| Crystal | Space group | Case | Method | Remark | Result | lab value |
|---|---|---|---|---|---|---|
| tetragonal As<sub>6</sub>GaIn<sub>5</sub> | P-4m2, no. 115 | at 1.5 GPa | SCAN | - | volume 26.6 A^3/atom | - |
| orthorhombic Cd<sub>5</sub>SSe<sub>2</sub>Te<sub>2</sub> | Imm2, no. 44 | - | PBEsol | - | effective mass of electrons 0.05 mₑ | - |
| ZrS3 | P21/m | +1% biaxial strain in the (001) plane | MACE-MPA-0+D3(BJ) (machine-learned potential) | - | energy difference ΔE with respect to the unstrained lattice 1.719 meV atom⁻¹; mean in-plane normal stress in the tension-positive convention 1.304 GPa | - |
| simple cubic tin | - | at 8 GPa | optB86b-vdW | - | volume 25.5 A^3/atom | Sn (I41/amd) at ambient pressure: volume 27.06 Å³/atom (298 K, diffraction) |
| orthorhombic B<sub>2</sub>FeNi | Amm2, no. 38 | +1.2% uniaxial strain along [010] | PBE | - | magnetization M 0.28 Bohr magnetons per atom | - |
| tetragonal silicon diselenide | P4<sub>2</sub>/mnm, no. 136 | - | PET-OMat-S+D3(BJ) (machine-learned potential) | - | volume 20.9 A^3/atom | SiSe2 (Ibam): volume 28.28 Å³/atom (diffraction) |
| tetragonal AuHf<sub>2</sub> | I4/mmm, no. 139 | +1.5% biaxial strain in the (001) plane, other dimensions held | PBEsol | - | calculated band gap 0.00 eV | - |
| gamma-O<sub>8</sub>P<sub>2</sub>Zn<sub>3</sub> | - | - | GLLB-SC | - | calculated E<sub>g</sub>^dir 6.528 eV | - |
| Sc3AlO6 | R3 | - | RPBE | doubtful | m<sub>h</sub>* (harmonic average over directions) 1.450 mₑ | - |
| HfZr2TaO8 | P-4m2 | -3% biaxial strain in the (100) plane | PBEsol | doubtful | DOS near E<sub>F</sub> (about ±0.4 eV) 0.292 states/eV per atom | - |
| B4 magnesia | - | +3% biaxial strain in the (11-20) plane, other dimensions held | r2SCAN | - | m<sub>h</sub>* (harmonic average over directions) 1.087 mₑ | - |
| hexagonal caesium calcium bromide | P6<sub>3</sub>/mmc, no. 194 | - | PBEsol | - | calculated band gap 4.10 eV | - |
| tetragonal lanthanum copper oxyselenide | P4/nmm, no. 129 | +2% uniaxial strain along [100], other dimensions held | PBEsol | - | average nearest-neighbour interatomic distance 2.419 Å; minimum first-shell coordination distance d<sub>min</sub> of Cu 2.484 Å; longest Cu bond length in the first coordination shell 2.507 Å | - |
| monoclinic Bi<sub>2</sub>Na<sub>2</sub>S<sub>3</sub>Te | Cm, no. 8 | +0.8% uniaxial strain along [100] | PBE | - | longest S bond length in the first coordination shell 3.297 Å; mean transverse normal strain -0.153 % | - |
| hexagonal Nb<sub>2</sub>SSe<sub>3</sub> | P-6m2, no. 187 | - | PBE+D3(BJ) | - | calculated band gap 0.00 eV | - |
| tetragonal AlB<sub>2</sub>N<sub>4</sub>Sc | P-42m, no. 111 | - | PBE | - | enthalpy of formation -0.75 eV/atom | - |
| cubic F<sub>6</sub>KNaZn<sub>2</sub> | Fm-3m, no. 225 | +3% uniaxial strain along [001] | HSE06@PBE | - | calculated band gap 5.77 eV | - |
| rock-salt TiC | Fm-3m | - | PBEsol | - | volume 9.9 A^3/atom | volume 10.13 Å³/atom (diffraction) |
| hexagonal AlNaZn<sub>3</sub> | P6/mmm, no. 191 | on the lattice of NaPt3Al | r2SCAN | doubtful | DOS near E<sub>F</sub> (about ±0.2 eV) 0.294 states/eV per atom | - |
| Zn3Hg3S3TeSe2 | P31m | - | PBEsol | doubtful: the gap is so narrow that the bands may be inverted | effective mass of electrons 0.03 mₑ | - |
| monoclinic GeO<sub>8</sub>TiZr<sub>2</sub> | Cm, no. 8 | - | HSE06 | - | calculated E<sub>g</sub>^dir 5.218 eV | - |
| tetragonal CdMgO<sub>2</sub> | P4/nmm, no. 129 | - | rev-vdW-DF2 | - | enthalpy of formation -1.59 eV/atom | - |
| karrooite (MgTi2O5) | Cmcm | - | rigid-ion Morse (force field) | - | volume 11.7 A^3/atom | volume 11.37 Å³/atom (diffraction) |
| hexagonal Hg<sub>3</sub>Li | P6<sub>3</sub>/mmc, no. 194 | - | PBE | - | DOS near E<sub>F</sub> (about ±0.2 eV) 0.294 states/eV per atom | - |